Calculated properties

[SevenNet-0 (machine-learned potential)] TiSiN2O (Cc), -1% uniaxial deformation along [001] (remark: without LO-TO splitting): maximum zone-center phonon frequency (no LO-TO splitting) = 900 cm-1
[MACE-MPA-0 (machine-learned potential)] TiSiC2 (R3m) (remark: without LO-TO splitting): maximum zone-center phonon frequency (no LO-TO splitting) = 615 cm-1
[PET-OMAD-S+D3(BJ) (machine-learned potential)] Al8Te3Se3S2 (Pm) (remark: without LO-TO splitting): maximum zone-center phonon frequency (no LO-TO splitting) = 456 cm-1
[PBEsol] cubic gallium(III) arsenide, biaxial ε∥ = -3%, (001) plane (remark: without LO-TO splitting): maximum zone-center phonon frequency (no LO-TO splitting) = 277 cm-1 [experiment: unstrained GaAs (F-43m): highest zone-centre phonon 269.1 cm⁻¹ (polycrystal, 295 K, micro-Raman)]
[PET-OMAD-S (machine-learned potential)] Sn2Cd2Se3Te (P4/mmm) (remark: without LO-TO splitting): maximum zone-center phonon frequency (no LO-TO splitting) = 143 cm-1
[MACE-MPA-0 (machine-learned potential)] Bi2PbTiO6 (Pmm2) (remark: without LO-TO splitting): maximum zone-center phonon frequency (no LO-TO splitting) = 931 cm-1
[PBEsol] stannous oxide (SnO), nanosheet, +2% in-plane biaxial strain (remark: without LO-TO splitting): maximum zone-center phonon frequency (no LO-TO splitting) = 502 cm-1
[PET-OMAD-S (machine-learned potential)] WTiO4 (Pnc2) (remark: without LO-TO splitting): maximum zone-center phonon frequency (no LO-TO splitting) = 707 cm-1
[PBEsol] Hg3S2Se (I-4m2) (remark: without LO-TO splitting): maximum zone-center phonon frequency (no LO-TO splitting) = 256 cm-1
[MACE-MPA-0 (machine-learned potential)] InSn (P63/mmc), biaxial ε∥ = +0.5%, (11-20) plane (remark: without LO-TO splitting): maximum zone-center phonon frequency (no LO-TO splitting) = 116 cm-1
[PBE] BaFI (F-43m), under 4 GPa pressure (remark: without LO-TO splitting): maximum zone-center phonon frequency (no LO-TO splitting) = 144 cm-1
[GFN1-xTB (tight binding)] fluorite-type CoSi2 (Fm-3m) (remark: without LO-TO splitting): maximum zone-center phonon frequency (no LO-TO splitting) = 337 cm-1
[r²SCAN] aluminium phosphide (AlP), nanosheet (remark: without LO-TO splitting): maximum zone-center phonon frequency (no LO-TO splitting) = 540 cm-1
[rev-vdW-DF2] ordered Sn0.5Ge0.5O (P4/nmm) (remark: without LO-TO splitting): maximum zone-center phonon frequency (no LO-TO splitting) = 523 cm-1
[PET-MAD-S 1.6 (machine-learned potential)] Hg5STe4 (R3m) (remark: without LO-TO splitting): maximum zone-center phonon frequency (no LO-TO splitting) = 237 cm-1
[PBE+D3(BJ)] Mo2SSe2Te (P3m1), under 4 GPa pressure (remark: without LO-TO splitting): maximum zone-center phonon frequency (no LO-TO splitting) = 435 cm-1
[PET-OMAD-S (machine-learned potential)] WNb2 (P-3m1), biaxial ε∥ = +0.5%, (0001) plane (remark: without LO-TO splitting): maximum zone-center phonon frequency (no LO-TO splitting) = 188 cm-1
[PBE] La4N2Se3 (Pnnm), fixed La4N2S3 cell (remark: without LO-TO splitting): maximum zone-center phonon frequency (no LO-TO splitting) = 510 cm-1
[LDA] cubic zirconium oxide, under 8 GPa pressure (remark: without LO-TO splitting): maximum zone-center phonon frequency (no LO-TO splitting) = 613 cm-1 [experiment: ZrO2 (monoclinic, P21/c) at ambient pressure: highest zone-centre phonon 757 cm⁻¹ (highest Raman-active mode, Raman spectroscopy)]
[PET-OMAD-S (machine-learned potential)] Li3PTe4 (I-42m) (remark: doubtful: it relaxed to a cell whose proportions differ from the given one's by over 8%; without LO-TO splitting): maximum zone-center phonon frequency (no LO-TO splitting) = 403 cm-1
[SevenNet-0 (machine-learned potential)] ErTaO2S2 (R-3m) (remark: without LO-TO splitting): maximum zone-center phonon frequency (no LO-TO splitting) = 612 cm-1
[MACE-MPA-0 (machine-learned potential)] TaNiSi4 (R-3m) (remark: without LO-TO splitting): maximum zone-center phonon frequency (no LO-TO splitting) = 381 cm-1
[SevenNet-0 (machine-learned potential)] anti-CdI2-type tantalum hemicarbide, biaxial ε∥ = -1%, (0001) plane (remark: without LO-TO splitting): maximum zone-center phonon frequency (no LO-TO splitting) = 560 cm-1
[r²SCAN] Ga4P2AsSb (R3m) (remark: without LO-TO splitting): maximum zone-center phonon frequency (no LO-TO splitting) = 371 cm-1
[PET-MAD-S 1.6 (machine-learned potential)] W2MoO9 (Cmmm) (remark: without LO-TO splitting): maximum zone-center phonon frequency (no LO-TO splitting) = 925 cm-1
[LDA] GeBiSbSe4 (I-4m2) (remark: without LO-TO splitting): maximum zone-center phonon frequency (no LO-TO splitting) = 136 cm-1
[MACE-MPA-0 (machine-learned potential)] AgCoAl (I4mm), biaxial ε∥ = +1.5%, (001) plane (remark: without LO-TO splitting): maximum zone-center phonon frequency (no LO-TO splitting) = 267 cm-1
[SevenNet-0 (machine-learned potential)] RuAl2 (P-3m1) (remark: without LO-TO splitting): maximum zone-center phonon frequency (no LO-TO splitting) = 418 cm-1
[PBEsol] Cd2SbBr (P3m1) (remark: without LO-TO splitting): maximum zone-center phonon frequency (no LO-TO splitting) = 176 cm-1
[PET-OMat-S (machine-learned potential)] Sc5AlN6 (P31m) (remark: without LO-TO splitting): maximum zone-center phonon frequency (no LO-TO splitting) = 651 cm-1
[PBE] TiWMoAl (F-43m) (remark: without LO-TO splitting): maximum zone-center phonon frequency (no LO-TO splitting) = 326 cm-1
[PET-OMAD-S (machine-learned potential)] dhcp aluminum, under 3 GPa pressure (remark: without LO-TO splitting): maximum zone-center phonon frequency (no LO-TO splitting) = 331 cm-1